DFT results

## Hf3GeO8 [P-4m2]
GGA-PBEsol results
mass per unit volume: 9.577 g/cc
average nearest-neighbor distance ⟨d_NN⟩: 1.998 angstrom
lattice parameter along the a axis: 3.496 angstrom
cell parameter along the c axis: 10.44 angstrom
Ge-site bond length averaged over the 4 nearest neighbours: 1.961 angstrom

## Zn7MgSe8 [Pm, #6]
GGA-PBEsol results
volume per atom: 23 Å^3/atom

## tetragonal LiH2N, -4.5% biaxial strain in (110), no Poisson relaxation
GGA-PBEsol results
remark: without LO-TO splitting
top zone-centre optical mode: 3409 cm^-1
lab value: unstrained LiH2N (tetragonal lithium amide, I-4): highest zone-centre phonon 3324 cm⁻¹ (powder, Raman microscopy)

## Ni2EuAs2 [I4/mmm, #139]
GGA-PBE results
net spin moment: 1.4 μB per atom

## 33R-silicon carbide, uniaxial strain ε = -1.5% along [11-20]
GFN1-xTB (tight binding) results
computed minimum vertical band gap: 3.002 eV
lab value: unstrained SiC (3C, F-43m): smallest direct gap 6.0 eV (298 K)

## kyawthuite (bismuth antimonate), ε_biax = +2% in the (001) plane
WC results
computed minimum vertical band gap: 2.538 eV

## rock-salt hafnium carbide [Fm-3m, #225]
AM05 results
remark: without LO-TO splitting
top zone-centre optical mode: 457 cm^-1

## TaZr2 [P3m1, #156]
DFT-LDA results
D(E) averaged from about 0.4 eV below to about 0.4 eV above E_F: 1.477 states/eV per atom

## CoRu [R-3m, #166]
GGA-PBE results
D(E) averaged from about 0.4 eV below to about 0.4 eV above E_F: 1.345 states/eV per atom
largest local magnetic moment (spin contribution): 1.565 μB

## Ni6Pt3Fe2Mn [Pmm2, #25]
GGA-PBEsol results
net spin moment: 1.2 μB per atom

## BiSc2AlO6 [R3], on the lattice of BiFe2AlO6
r²SCAN results
computed minimum vertical band gap: 2.796 eV

## ZrS2 [P42/nmc]
HSE06@PBE results
computed minimum vertical band gap: 2.011 eV

## SnZrPb2O6 [P4/mmm, #123]
GGA-PBEsol results
computed band-gap energy: 2.4 eV

## Hf2GeSiO8 [Cmm2, #35], [001]–[100] shear strain: +3.6%
GGA-PBE results
hole eff. mass (directional harmonic avg.): 2.121 m_e

## Cd3B2Ge3C2 [P-6m2, #187]
r²SCAN results
volume per atom: 16 Å^3/atom

## AlGaO3 [R3c, #161], uniaxial ε_[0001] = -3%, ε_⊥ = 0
GGA-PBE results
remark: without LO-TO splitting
top zone-centre optical mode: 716 cm^-1

## PbSi5Ge6 [P3m1, #156], uniaxial strain ε = -1.5% along [0001]
r²SCAN results
average Poisson strain: 0.257 %

## MgKCsSe2 [P-4m2, #115]
PET-OMAD-S (machine-learned potential) results
lowest zone-center optical phonon frequency (negative if imaginary): 56.96 cm^-1

## Ba2SO [P4/mmm]
vdW-DF-C09 results
volume per atom: 27 Å^3/atom

## rhodium [Fm-3m, #225]
GGA-PBEsol results
B_0: 297 GPa
lab value: bulk modulus 270.4 GPa (300 K)

## Ga5Cu3Eu2 [P-4m2, #115]
PBE+U results
lattice parameter along the a axis: 4.358 angstrom
cell parameter along the c axis: 10.29 angstrom

## NiIn2SnO6 [P-6m2], +2.4% biaxial strain in the (0001) plane
LAK results
D(E) averaged from about 0.2 eV below to about 0.2 eV above E_F: 0.146 states/eV per atom

## ZrHfC2 [P4/mmm, #123]
GGA-PBEsol results
D(E) averaged from about 0.4 eV below to about 0.4 eV above E_F: 0.154 states/eV per atom
ΔE relative to the R-3m configuration: 0.534 meV atom⁻¹

## Al2Ga4P5Sb [Cm, #8], ε_biax = -1.6% in the (010) plane
GGA-PBEsol results
volume per atom: 21 Å^3/atom